Computed values

Formula	Space group	System	Theory	Remark	Result	experiment
MgSiO3 (magnesium metasilicate)	No. 8	pressurized to 10 GPa	HSE06@PBE	-	calculated smallest direct gap 4.136 eV	MgSiO3 (enstatite, Pbca) at ambient pressure: band gap 8.8 eV (300 K, normal-incidence specular reflectance)
MgSn3O4	No. 99	-	HSE06@PBE	-	calculated band gap 1.74 eV	-
rocksalt hafnium(III) nitride	-	using the HfC cell parameters	vdW-DF-cx	without LO-TO splitting	highest zone-center phonon 442 cm⁻¹	-
ScGaN2	No. 123	-	HSE	-	calculated smallest direct gap 1.518 eV	-
Ag5AsBr2	R-3m	at 1 GPa	r²SCAN	-	density of states within about 0.2 eV of the Fermi level 0.175 states/eV per atom	-
Na3AsS3 (trisodium trithioarsenite)	No. 161	-	GGA-PBEsol	-	calculated smallest direct gap 2.300 eV	-
Ga4TeSe2S	R3m	+1.5% biaxial strain in the (0001) plane	PBE+D3(BJ)	-	volume 25.4 Å³ per atom	-
Si2N2O	Cmc21	-	GGA-PBE	-	density 2.733 g/cm³; mean distance to the nearest neighbour 1.677 Å; lattice constant a 8.966 Å; lattice constant b 5.548 Å; lattice constant c 4.896 Å; mean distance from the Si site to its 4 nearest neighbours 1.713 Å	density 2.84 g/cm³ (sinoite, calculated density), a = 8.872, b = 5.492, c = 4.849 Å (diffraction, on the paper's own axes)
Ti5Ge3	P63/mcm	-3% biaxial strain in the (11-20) plane, other dimensions held	MACE-MPA-0 (machine-learned potential)	-	energy relative to the unstrained cell 28.76 meV/atom; mean in-plane stress, positive in tension -10.29 GPa	-
AgZrS2	No. 160	-	revPBE	-	formation energy -0.89 eV per atom	-
CuIn4	No. 139	uniaxially strained by +3% along [001]	GGA-PBE	-	lattice constant a 3.269 Å; lattice constant c 22.27 Å; density 7.296 g/cm³; mean distance to the nearest neighbour 3.032 Å; shortest distance from In to its first shell of neighbours 2.874 Å; mean transverse strain -1.049 %	-
GeSi3O8	No. 65	under biaxial strain of +0.5% in the (001) plane	LDA	-	calculated smallest direct gap 3.748 eV	-
Ge4S2SeTe	No. 6	-	GW (G0W0@PBEsol)	-	calculated smallest direct gap 0.977 eV	-
HfZrN2	No. 164	-	GGA-PBEsol	-	density 10.69 g/cm³; mean distance to the nearest neighbour 2.256 Å	-
Pd3NiGe2Si2	No. 6	uniaxially strained by -0.75% along [100]	GGA-PBE	-	lattice constant a 5.555 Å; lattice constant b 3.527 Å; lattice constant c 6.178 Å; density 7.947 g/cm³; mean distance to the nearest neighbour 2.426 Å; shortest distance from Ni to its first shell of neighbours 2.404 Å	-
WMoAgAl5	No. 123	-	LDA	without LO-TO splitting	highest zone-center phonon 361 cm⁻¹	-
CoNi2Cu3Sn2	No. 6	-	PW91	-	density of states within about 0.2 eV of the Fermi level 0.597 states/eV per atom	-
Sn2SeTe	No. 166	-	r²SCAN	-	lowest optical phonon at the zone centre (negative if imaginary) -49.67 cm⁻¹	-
CsAuSe	No. 63	-	r²SCAN	-	hole mass (harmonic mean over directions) 0.848 m_e	-
Ni3Cu7Sn3	No. 173	-	GGA-PBE	-	largest spin moment on one atom 0.000 μB	-
In2TeSe	No. 156	-	r2SCAN+D3(BJ)	-	calculated smallest direct gap 0.543 eV	-
Cd2ZnTe3	No. 44	-	Stillinger-Weber (force field)	-	shear modulus (Hill average) 19.94 GPa; Young's modulus (Hill average) 52.21 GPa; Poisson's ratio (Hill average) 0.310; longitudinal speed of sound in a polycrystal 3.523 km/s; transverse speed of sound in a polycrystal 1.851 km/s; elastic Debye temperature 194.1 K	-
Fe2Ni3	R-3m	-	EAM (force field)	-	shear modulus (Hill average) 73.19 GPa; Young's modulus (Hill average) 194.3 GPa; Poisson's ratio (Hill average) 0.327; longitudinal speed of sound in a polycrystal 5.700 km/s; transverse speed of sound in a polycrystal 2.889 km/s; elastic Debye temperature 434.9 K	-
wurtzite BP	P63mc	-	GGA-PBE	-	elastic constant C33 450.9 GPa; elastic constant C44 134.7 GPa; Poisson's ratio (Hill average) 0.124; Vickers hardness (empirical estimate) 24.61 GPa; longitudinal speed of sound in a polycrystal 11.34 km/s; transverse speed of sound in a polycrystal 7.429 km/s	BP (F-43m): Poisson's ratio 0.19, Knoop hardness 32 GPa
Zn7S4Se3	No. 160	R3m chemical order, 29% hetero-pairs	GGA-PBEsol	-	density 4.764 g/cm³; mean distance to the nearest neighbour 2.347 Å; lattice constant a 3.868 Å	-
Ta3Te4	No. 176	-	MACE-MPA-0 (machine-learned potential)	-	formation energy -0.29 eV per atom	-
CdSe	Fm-3m	-	SCAN	-	shear modulus (Hill average) 35.44 GPa; Young's modulus (Hill average) 91.96 GPa; energy relative to the wurtzite structure 111.2 meV/atom	CdSe (P63mc): shear modulus 15.29 GPa (polycrystal, 295 K, from pulse-echo speeds of sound), Young's modulus 42.17 GPa (polycrystal, 295 K, from pulse-echo speeds of sound)
GaP (gallium monophosphide)	-	uniaxially strained by -2% along [110]	GGA-PBEsol	-	electron effective mass 0.31 electron masses	GaP (F-43m): electron mass 0.25 m_e (n-type, cyclotron mass, B along [100], pulsed-field cyclotron resonance)
alpha′-NaV2O5	-	orthorhombic Pmmn starting cell	r2SCAN0	-	magnetic moment 0.12 μB per atom	-
Ta2NbCo9	No. 123	uniaxially strained by -0.75% along [110]	GGA-PBE	-	volume 12.0 Å³ per atom	-
BaCaHf2O6	No. 25	-	GGA-PBE	doubtful	hole mass (harmonic mean over directions) 1.278 m_e	-
TiN (titanium(III) nitride)	-	-	GGA-PBE	-	density of states within about 0.2 eV of the Fermi level 0.426 states/eV per atom; mean Fermi velocity 7.010 10⁵ m/s	-